First-principles data

crystal; space group; system; theory; remark; result; experiment
Mn2NCl; P3m1; spins alternating (11-20) planes; DFT-PBEsol; -; "density 4.907 g/cm3; mean NN distance 1.992 Å"; -
WC-type VN; P-6m2; -; DFT-PBE; -; "density 6.264 g/cm3; mean NN distance 2.063 Å; unit cell dimension a 2.741 Å; lattice parameter c 2.647 Å; shortest V–X distance (X any atom) 2.063 Å"; VN (cubic, Fm-3m): density 6.11 g/cm³
AlN; P63/mmc; -; DFT (LDA); -; harmonic average of the effective mass of holes over crystal directions 1.863 m_0; -
NiCu3Cs4F12; Im-3m; -; PBE+U; -; largest on-site spin moment 1.820 μ_B; -
MgLiHBr2; P2/m; -; DFT-PBEsol; -; formation energy per atom -1.12 eV atom⁻¹; -
TaBaO3; P63/mmc; -; DFT-PBE; -; electronic density of states near the Fermi level (within about 0.4 eV) 0.200 states/eV per atom; -
Pt2SbAs; P-6m2; -1% biaxial strain in the (0001) plane; DFT-PBEsol; -; V/N 19.0 Å^3/atom; -
Nb2Pb4O9; P-3m1; -; DFT-PBE; -; formation energy per atom -1.84 eV atom⁻¹; -
Ni7Co2Fe3; Amm2; +2% uniaxial strain along [001]; MEAM (force field); -; "ΔE vs. the undeformed cell 3.096 meV per atom; uniaxial stress (tension positive) 4.296 GPa"; -
ordered Sn0.5Ge0.5; Pmma; -0.8% uniaxial strain along [100]; PET-OMAD-S (machine-learned potential); -; V/N 28.5 Å^3/atom; -
cubic MnCaO3; -; at 5 GPa; LDA+U; -; net magnetization 0.00 μB per atom; -
VTi2HfO8; Pmmm; -; DFT-PBE; -; "unit cell dimension a 3.034 Å; b-axis length 6.622 Å; lattice parameter c 6.625 Å; density 5.653 g/cm3; mean NN distance 1.971 Å"; -
PtTiTe4; P2/m; -; MACE-MPA-0 (machine-learned potential); doubtful: it includes the strain energy of another functional's geometry; formation energy per atom -0.46 eV atom⁻¹; -
NbTiBa2O6; Fm-3m; -; DFT-PBEsol; -; V/N 13.1 Å^3/atom; -
NbCrS4; Cmmm; +2% uniaxial strain along [001], other dimensions held; DFT-PBEsol; -; "electronic density of states near the Fermi level (within about 0.2 eV) 0.480 states/eV per atom; spin polarisation in the vicinity of the Fermi level 32.28 %; largest on-site spin moment 2.235 μ_B; ΔE vs. the undeformed cell 2.872 meV per atom; uniaxial stress (tension positive) 2.860 GPa"; -
ordered W0.25Mo0.75S2; Pmm2; +2% biaxial strain in the (010) plane; r2SCAN+rVV10; -; "unit cell dimension a 3.238 Å; b-axis length 12.32 Å; lattice parameter c 5.609 Å; density 5.402 g/cm3; mean NN distance 2.418 Å; shortest Mo–X distance (X in the first shell) 2.420 Å"; -
Au2P; Fd-3m; -; revTPSS; -; electronic density of states near the Fermi level (within about 0.2 eV) 0.265 states/eV per atom; -
GaAl3O6; R3; -; DFT-PBE; -; electron band mass 0.38 m_0; -
HfWS4; P-6m2; -0.8% biaxial strain in the (0001) plane; rev-vdW-DF2; -; V/N 19.5 Å^3/atom; -
Sc2InN3; P4/mmm; +3% uniaxial strain along [001]; DFT-PBEsol; -; computed direct gap Eg,dir 0.281 eV; -
InGaAlAs3; P3m1; -; DFT-PBE; -; V/N 25.6 Å^3/atom; -
ordered W0.5Mo0.5SSe; P3m1; on the lattice of WCrS2Se2; DFT (LDA); -; computed band gap 0.59 eV; W0.5Mo0.5SSe (alloy, P63/mmc): optical gap 1.74 eV (nanostructure, UV-Vis absorbance)
RuCoSi2; P4mm; -; DFT-PBE; -; "electronic density of states near the Fermi level (within about 0.2 eV) 0.621 states/eV per atom; ⟨vF⟩ 2.721 10⁵ m/s"; -
alpha-MnO2; -; spins ferromagnetic; revPBE; -; largest on-site spin moment 2.470 μ_B; MnO2 (P42/mnm): ordered moment 2.34 μB (for Mn)
Al3Cu3Ni2; C2/m; -1.5% biaxial strain in the (010) plane; PET-OMAD-S (machine-learned potential); -; "ΔE vs. the undeformed cell 4.155 meV per atom; mean in-plane normal stress in the tension-positive convention -3.749 GPa"; -
Be12V; I4/mmm; -1% biaxial strain in the (001) plane; DFT-PBEsol; -; V/N 8.2 Å^3/atom; -
TiGe; F-43m; -; SevenNet-l3i5 (machine-learned potential); doubtful: the cell is unstable against strain in DFT; "C11 38.59 GPa; C12 35.57 GPa; C44 -1.07 GPa"; -
Fe2CoNi; P4/mmm; +1% biaxial strain in the (001) plane; PET-OMat-S (machine-learned potential); -; V/N 10.5 Å^3/atom; -
Al3PAs2; P3m1; at 3 GPa; SevenNet-l3i5 (machine-learned potential); -; V/N 21.7 Å^3/atom; -
ZnHg2Te3; C2; -2% biaxial strain in the (100) plane; DFT-PBEsol; -; "ΔE vs. the undeformed cell 4.227 meV per atom; mean in-plane normal stress in the tension-positive convention -1.251 GPa"; -
LiAgF2; Cm; -0.8% uniaxial strain along [100]; DFT-PBEsol; -; V/N 11.5 Å^3/atom; -
Fe3Sn; Fm-3m; -; MACE-MPA-0 (machine-learned potential); -; frequency of the lowest Γ-point optical mode (negative values denote imaginary frequencies) 166.4 cm-1; -